- Co4PdAl5 (P4/mmm, tetragonal), (1 1 0) surface plane, 7.9 Å film: GGA-PBEsol mean nearest-neighbor separation 2.436 Å, vertical distance between the film's topmost and bottommost nuclei 6.201 Å, shortest interatomic distance 2.372 Å
- hexagonal Laves phase NbCr2, (10-10) surface plane, 8.4 Å film: r²SCAN mean nearest-neighbor separation 2.425 Å, vertical distance between the film's topmost and bottommost nuclei 6.806 Å, shortest interatomic distance 2.169 Å
- LuAlO3 (LuAP) (Imma, orthorhombic), neutral oxygen monovacancy (V_O) (3-fold site), 40-atom cell: DSH calculated electronic gap between occupied and empty levels 3.863 eV
- Pt5Se9Te (P3m1, trigonal): r²SCAN+D3(BJ) near-Fermi-level density of states (DOS, window half-width ≈ 0.4 eV) 0.252 states/eV per atom
- Cs2PdS2 (Immm, orthorhombic), sulfur-site chlorine (Cl_S), 1 in 14: GGA-PBEsol total spin magnetic moment of the cell 1 Bohr magnetons, maximum spin magnetic moment on a single atom 0.211 Bohr magnetons
- Sc2RhPd (P4/mmm, tetragonal), (1 1 0) surface plane, 9.0 Å film: r²SCAN+SOC (remark: doubtful: it includes the strain energy of another functional's geometry) specific surface energy 1.4 J/m2
- NaBaAgSnSe4 (I-4, tetragonal), (1 0 0) surface plane, 11.1 Å film: N12-SX calculated electronic band gap 2.3 eV
- Ba2As (I4/mmm, tetragonal), (1 0 0) surface plane, 9.8 Å film: r²SCAN specific surface energy 0.3 J/m2
- Ni6CuIn5 (P-6m2), Pd substituting for Ni, 1 in 18: GGA-PBEsol near-Fermi-level density of states (DOS, window half-width ≈ 0.4 eV) 0.566 states/eV per atom
- Mo2IrNiGe2 (P-4m2, tetragonal), (0 0 1) surface plane, 18.9 Å film: PBEsol+DMFT largest persistent d-electron local moment in the paramagnet 0.817 Bohr magnetons, highest instantaneous on-site magnetic moment of the d electrons 1.940 Bohr magnetons, quasiparticle mass enhancement 1.565
- Sr3Au4Cu2 (C2/m, monoclinic), neutral interstitial oxygen (O_i), 27-atom cell: HSE near-Fermi-level density of states (DOS, window half-width ≈ 0.4 eV) 0.283 states/eV per atom
- ZrCr2Al4 (I4/mmm, tetragonal): HSE near-Fermi-level density of states (DOS, window half-width ≈ 0.4 eV) 0.444 states/eV per atom
- ScTaFe4 (F-43m, cubic): AM05 near-Fermi-level density of states (DOS, window half-width ≈ 0.4 eV) 0.910 states/eV per atom, spin polarization near E_F -7.29 %, maximum spin magnetic moment on a single atom 1.868 Bohr magnetons; vs experiment: ScTaFe4 (alloy, P63/mmc): ordered moment = 0.32 μB (for Fe, 1.5 K, neutron powder diffraction)
- Hf2Rh6C (Fm-3m, cubic), (1 1 1) surface plane, 9.2 Å film: GGA-PBEsol workfunction 5.2 eV
- TiV2Se6, neutral antisite titanium on the vanadium sublattice (Ti_V) in a sheet, 27-atom cell, from the pure elements: WC (remark: doubtful: it includes the strain energy of another functional's geometry) formation energy E_f -1.3 eV
- Sc2TiZn3 (P4/mmm): PBEsol+DMFT largest persistent d-electron local moment in the paramagnet 0.424 Bohr magnetons, highest instantaneous on-site magnetic moment of the d electrons 1.790 Bohr magnetons, quasiparticle mass enhancement 1.173
- In5Cl3I2 (C2/m), (100) surface, 12.7 Å film: HSE03 IP 5.4 eV
- SrAg2Al3 (P6/mmm, hexagonal), silver-site gold (Au_Ag), 1 in 12: r²SCAN near-Fermi-level density of states (DOS, window half-width ≈ 0.4 eV) 0.261 states/eV per atom
- Mg5VO6 (C2/m): r²SCAN+D3(BJ)-ATM electron effective mass 0.36 m₀
- Rb2KCu3P2 (R-3m, rhombohedral): HSE calculated electronic band gap 2.1 eV
- HfZr3Al2C2 (P3m1, trigonal), neutral aluminum monovacancy (V_Al) (next to 6 Al and 6 Zr), 32-atom cell, from the pure elements: r²SCAN formation energy E_f 2.7 eV
- RbTe (P-62m), Bi substituting for Te (site 2 of 2), 1 in 18: HSE calculated largest gap near E_F 0.891 eV, calculated electronic gap between occupied and empty levels 0.891 eV, total spin magnetic moment of the cell 1 Bohr magnetons, maximum spin magnetic moment on a single atom 0.394 Bohr magnetons
- Ta2Pt2SiGe (Pm, monoclinic): r²SCAN+SOC cell volume per atom 16 A^3/atom
- Ga7BAs4Sb4 (Amm2), S substituting for As (site 1 of 3), 1 in 8: r²SCAN lattice parameter a 4.115 Å, b lattice parameter 8.213 Å, lattice parameter c 23.10 Å, mean distance between the dopant and its 4 nearest neighbours 2.497 Å, relative change in volume per atom 0.426 %
- VNi5 (C2/m, monoclinic), (1 1 0) surface plane, 9.4 Å film: GGA-PBEsol specific surface energy 2.9 J/m2
- In3Se2 (R-3m): GGA-PBEsol formation energy from the elements -0.4 eV per atom
- HfCo4Ag (F-43m): PBEsol+DMFT largest persistent d-electron local moment in the paramagnet 0.607 Bohr magnetons, highest instantaneous on-site magnetic moment of the d electrons 1.541 Bohr magnetons
- La2H4BrCl (P2/m, monoclinic): BEEF-vdW cell volume per atom 19 A^3/atom
- KNbO3 (potassium niobate) (Amm2, orthorhombic), potassium-site strontium (Sr_K), 1 in 6: PET-OMat-S (machine-learned potential) energy of substitution -2.2 eV
- Al5Sb3Se3 (Pmm2, orthorhombic): AM05 (remark: doubtful: it includes the strain energy of another functional's geometry) formation energy from the elements -0.4 eV per atom
- Mg4Sn3 (Immm, orthorhombic), (1 0 0) surface plane, 8.1 Å film: GGA-PBEsol near-Fermi-level density of states (DOS, window half-width ≈ 0.2 eV) 0.506 states/eV per atom
- A15 Mo3Ge (Pm-3n, cubic), molybdenum-site tungsten (W_Mo), 16.7% W: HISS near-Fermi-level density of states (DOS, window half-width ≈ 0.4 eV) 0.368 states/eV per atom